First-principles data

crystal, space group, system, theory, remark, result, measured
Pt, Fm-3m, "(001) surface, 15.9 Å film", r2SCAN, doubtful: it includes the strain energy of another functional's geometry, surface energy 2.09 J/m², Pt (Fm-3m): mean surface energy = 2.28 J/m² (at the melting point)
NbWMo(010) surface, Fmm2, 6.7 Å film, LDA, -, density of states within about 0.2 eV of the Fermi level 1.031 states/eV per atom, -
AlN, Fm-3m, "(001) surface, 14.2 Å film", r2SCAN, -, surface energy 1.55 J/m², -
Al3Ni2, R-3m, "Pd substitutional on Ni, 25% Pd", r2SCAN, -, density of states within about 0.4 eV of the Fermi level 0.574 states/eV per atom, -
C40 niobium disilicide(0001) surface, P6_222, 6.6 Å film, LDA, doubtful: it includes the strain energy of another functional's geometry, surface energy 2.57 J/m², -
ordered AgBr0.5I0.5(100) surface, C2/m, 6.4 Å film, revPBE, "doubtful: the cells may differ in a second way, such as a distortion that only some of them made, so their differences needn't come from the stated change", calculated smallest direct gap 0.910 eV, -
W3Mo2, C2/m, "(001) surface, 14.9 Å film", PBEsol, -, density of states within about 0.2 eV of the Fermi level 0.687 states/eV per atom, -
ordered Ge0.8Si0.2, R-3m, "Al substitutional on Si, 1 in 14", WC, doubtful: it includes the strain energy of another functional's geometry, substitution energy 0.09 eV, -
gallium mononitride, -, "neutral Ga-site vacancy, 36-atom cell, N-rich", PBEsol, doubtful, formation energy 6.45 eV, -
WC-type molybdenum mononitride(11-20) surface, -, 8.5 Å film, PBE, -, work function 4.33 eV, MoN (phase not stated): work function = 5.33 eV (capacitor top electrode material)
Ba2ZrSnO6, P4/mmm, -, HSE06@PBE, -, calculated widest gap near the Fermi level 5.388 eV; calculated gap between filled and empty levels 5.388 eV, "BaZr0.5Sn0.5O3 (alloy, Pm-3m): band gap = 4.2 eV (UV-vis diffuse reflectance at room temperature)"
SnPt2S2Se4, C2, "isolated sheet, 1 layer", HSE06@PBE, -, electron affinity 4.11 eV, -
R-phase bismuth iron oxide, -, -, PBE, -, largest spin moment on one atom 3.701 μB, "ordered moment = 3.8 μB (for Fe, approximate)"
Hf2NbN3(001) surface, Immm, 14.2 Å film, PBEsol, -, surface energy 3.00 J/m², -
BeMgO2(11-20) surface, P3m1, 7.6 Å film, MACE-MPA-0+D3(BJ) (machine-learned potential), -, surface energy 0.94 J/m², -
CSi3, R3m, -, PBEsol, -, density of states within about 0.2 eV of the Fermi level 0.221 states/eV per atom; mean Fermi velocity 7.887 10⁵ m/s, -
Fe3CoPtNi, P3m1, -, PET-OMat-S (machine-learned potential), -, elastic constant C44 46.02 GPa; Poisson's ratio (Hill average) 0.364; longitudinal speed of sound in a polycrystal 4.740 km/s; transverse speed of sound in a polycrystal 2.192 km/s; elastic Debye temperature 319.1 K, -
Zr2TiSi3O12, P2, -, rigid-ion Morse (force field), -, transverse speed of sound in a polycrystal 2.315 km/s; elastic Debye temperature 308.9 K, -
In2GaAl3N6, Cm, "Sn substituting for Al (site 1 of 3), 1 in 9", MACE-MPA-0 (machine-learned potential), -, substitution energy 3.12 eV, -
Ti4PtAl7, Pmmm, "neutral Al-site vacancy (site 2 of 5), 24-atom cell, from the pure elements", PBE, -, formation energy 2.09 eV, -
ordered Sc0.75In0.25N, C2/m, -, PBEsol, -, lattice constant a 11.09 Å; lattice constant b 6.378 Å; lattice constant c 5.546 Å; β of the conventional cell 109.5 °, -
wolfram(111) surface, -, 5.5 Å film, PBE, -, density of states within about 0.2 eV of the Fermi level 0.850 states/eV per atom, -
NiCuAl2, P4/mmm, "(110) surface, 10.2 Å film", r2SCAN, -, density of states within about 0.2 eV of the Fermi level 0.330 states/eV per atom, -
PdPtTe2(11-20) surface, R3m, 4.0 Å film, PBEsol, -, calculated smallest direct gap 0.394 eV, -
ordered W0.5Mo0.5O3, P4cc, "vanadium substitutional on W, 1 in 4", PBE, doubtful, net spin moment of the cell 0.000 μB; largest spin moment on one atom 0.000 μB, -
Ge3Si3N8, P-6, "In substituting for Ge, 1 in 6", mBJ, -, calculated gap between filled and empty levels 0.032 eV, -
L10 MnGa, P4/mmm, "(110) surface, 7.7 Å film", PBE, doubtful, magnetic moment 1.38 μB per atom, -
InAlO3(10-10) surface, P6_3/mmc, 5.6 Å film, SevenNet-0 (machine-learned potential), -, surface energy 0.72 J/m², -
TiCu, Pnma, -, PET-OMAD-S (machine-learned potential), -, formation energy -0.07 eV per atom, "TiCu (P4/nmm): formation enthalpy = -19.2 kJ/mol (powder, high-temperature calorimetry)"
Si2GeO6, C222, -, PBEsol, doubtful: the cell and its end members may not have kept one structure, energy of mixing from SiO2 and GeO2 in the P6422 structure 4.018 meV/atom, -
elemental iron(110) surface, Fm-3m, 7.2 Å film, WC, doubtful, density of states within about 0.2 eV of the Fermi level 1.916 states/eV per atom, -
NaPt3B, P6/mmm, "neutral B interstitial, 30-atom cell", LAK, -, density of states within about 0.4 eV of the Fermi level 0.239 states/eV per atom, -